Crystal & Symmetry & System & Functional & Remark & Result & expt. \\
\hline
Sc2In2Sb3F3 & C2 & - & r²SCAN & doubtful: two programs disagree under PBEsol & real refractive index (589 nm) 3.611 & - \\
tetragonal TaRuCo₂ & P4/mmm & - & LDA & - & calculated bandgap energy 0.00 eV & - \\
La2Ni3ZnSb4 & P-4m2 & - & r²SCAN & - & density of electronic states g(E) within roughly 0.2 eV on either side of the Fermi level 0.384 states/eV per atom & - \\
tetragonal AgIn₈ & I4/mmm & at p = 6 GPa & OFR2 & - & density of electronic states g(E) within roughly 0.2 eV on either side of the Fermi level 0.399 states/eV per atom & - \\
Ta2AuAl & I4/mmm & - & rSCAN & - & V/N 16.8 Å^3/atom & - \\
tetragonal HfZr₄C₄P & I4/mmm & - & SevenNet-l3i5 (machine-learned potential) & - & Voigt–Reuss–Hill shear modulus 121.8 GPa; polycrystalline Young's modulus (Hill) 304.5 GPa; C11 364.8 GPa; C12 156.0 GPa; C13 86.53 GPa; C33 440.6 GPa & - \\
hexagonal Mn₃S₂Te & P6₃mc & - & PBEsol & - & net magnetization 2.42 μB/atom & - \\
tetragonal Ti₅Cr₃ & P4/mmm & - & PBEsol & - & formation energy per atom 0.06 eV/atom & - \\
rhombohedral Hf₂PtNiGe₂ & R3m & keeping the Ti₂PtNiGe₂ lattice & HSE06 & - & calculated direct band gap 1.848 eV; directional harmonic mean hole mass ⟨1/mh*⟩⁻¹ 0.509 m_0 & - \\
hexagonal AuRhS₂ & P6₃/mmc & - & N12 & - & formation energy per atom -0.32 eV/atom & - \\
BaZrN2 & P4/nmm & -1.5% uniaxial strain along [001] & DSH & - & calculated direct band gap 2.308 eV & unstrained BaZrN2 (P4/nmm): smallest direct gap 1.99 eV (298 K, diffuse reflectance) \\
ZrHg2Sb & I-4m2 & -0.8% biaxial strain in the (001) plane & SCAN+rVV10 & - & density of electronic states g(E) within roughly 0.2 eV on either side of the Fermi level 0.437 states/eV per atom; avg. Fermi velocity vF 5.112 10⁵ m/s; strain energy 1.420 meV/atom; average of the two in-plane principal stresses (tension taken as positive) -1.389 GPa & - \\
monoclinic Te₂SeSO₈ & Cm & -2.4% [100] uniaxial strain & PBEsol & - & strain energy 2.660 meV/atom; σ (uniaxial, tension positive) -2.046 GPa & - \\
Ta5CN4 & R-3m & at 3 GPa & PBEsol & - & V/N 10.5 Å^3/atom & - \\
Co3Ni3Ge2Si2 & Cm & - & r²SCAN & - & V/N 12.1 Å^3/atom & - \\
monoclinic NbIr & P2/m & - & SCAN & - & density of electronic states g(E) within roughly 0.2 eV on either side of the Fermi level 0.917 states/eV per atom & - \\
tetragonal Na₂Sc₂As₂O & I4/mmm & +3.6% [001] uniaxial strain & SevenNet-l3i5 (machine-learned potential) & - & strain energy 5.017 meV/atom; σ (uniaxial, tension positive) 1.978 GPa & - \\
ScCuAl4Ge2 & R-3m & +3.6% shear strain between [0001] and [11-20] & vdW-DF2 & - & density of electronic states g(E) within roughly 0.2 eV on either side of the Fermi level 0.212 states/eV per atom & - \\
In3As2Sb & P-3m1 & +2.4% uniaxial strain along [0001] & HSE06 & - & calculated bandgap energy 0.00 eV & - \\
rhombohedral Au₃Cu₂ & R3̄m & keeping the Pd₃Cu₂ lattice & PET-OMAD-S (machine-learned potential) & - & Voigt–Reuss–Hill shear modulus 55.81 GPa; polycrystalline Young's modulus (Hill) 157.4 GPa; C11 419.7 GPa; C12 277.8 GPa; C13 217.5 GPa; C33 381.8 GPa & - \\
gamma-MgH₂ & Pbcn & +0.8% [010] uniaxial strain & PBEsol & - & calculated bandgap energy 3.44 eV & - \\
tetragonal TiFe₃Cd₂ & P4/mmm & - & PBEsol & - & V/N 14.4 Å^3/atom & - \\
monoclinic Zr₂CoNiSi₂ & C2/m & - & r²SCAN+SOC & - & density of electronic states g(E) within roughly 0.2 eV on either side of the Fermi level 0.534 states/eV per atom & - \\
orthorhombic AgPS & Pnma & - & rSCAN & doubtful: it includes the strain energy of another functional's geometry & formation energy per atom -0.17 eV/atom & - \\